{"compound": "ZrPdSn", "space_group": "F-43m", "method": "SCAN0", "calculated band gap [eV]": 1.5}
{"compound": "SnGeSi2O8", "space_group": "Cmm2, no. 35", "method": "DFT-LDA", "hole effective mass (harmonic mean over directions) [mₑ]": 1.331}
{"compound": "YAgSe2", "space_group": "P3m1", "method": "SCAN+rVV10", "remark": "doubtful", "effective mass of electrons [mₑ]": 0.84}
{"compound": "Ga2Se3", "space_group": "I4_1md, no. 109", "method": "r2SCAN meta-GGA", "low-frequency dielectric constant": 8}
{"compound": "Cu2CaSiSe4", "space_group": "I-42m", "method": "optB88-vdW", "calculated direct gap Eg,dir [eV]": 1.126}
{"compound": "Ba2CdF6", "space_group": "P-3m1, no. 164", "method": "DFT (PBEsol)", "calculated band gap [eV]": 5.0}
{"compound": "MgZr3", "space_group": "Pmmn, no. 59", "method": "DFT (PBEsol)", "remark": "without LO-TO splitting", "maximum zone-center phonon frequency (no LO-TO splitting) [cm⁻¹]": 268}
{"compound": "Zn8Se5Te3", "space_group": "P3m1", "method": "AK13", "effective mass of electrons [mₑ]": 0.21}
{"compound": "CsRb3TeHI", "space_group": "Imm2, no. 44", "system": "sheared by +1.5% between the [100] and [010] axes", "method": "DFT (PBEsol)", "strain energy Es [meV atom⁻¹]": 0.176, "shear stress [GPa]": 0.092}
{"compound": "Cd3Zn2S5", "space_group": "R3m", "method": "r2SCAN+D3(BJ)-ATM", "calculated direct gap Eg,dir [eV]": 1.705}
{"compound": "MnO2", "space_group": "Pnnm, no. 58", "system": "under 4.5 GPa pressure", "method": "AM05", "volume [Å³/atom]": 9, "experimental value": "MnO2 (P42/mnm) at ambient pressure: volume 9.26 Å³/atom (diffraction)"}
{"compound": "rocksalt InN", "space_group": "Fm-3m, no. 225", "system": "under uniaxial strain of +1% in the [111] direction", "method": "HSE06 hybrid DFT", "volume [Å³/atom]": 13, "experimental value": "unstrained InN (P63mc): volume 15.39 Å³/atom (diffraction)"}